Simulation summary

* SiGe (#187), at 1.5 GPa: r2SCAN meta-GGA volume strain ε_V -1.679 %
* Mn2P (#129): PBEsol+SOC (remark: not the ground state) net magnetic moment μ 1.3 Bohr magnetons per atom
* γ-TaNO, -2.4% biaxial strain in the (100) plane: PET-OMAD-S (machine-learned potential) V/N 13 Å³/atom; vs lab value: unstrained TaNO (C2/m): volume = 13.51 Å³/atom (diffraction)
* GaCd2LiTe4 (#121): r2SCAN meta-GGA (remark: without LO-TO splitting) maximum zone-center phonon frequency (no LO-TO splitting) 295 cm^-1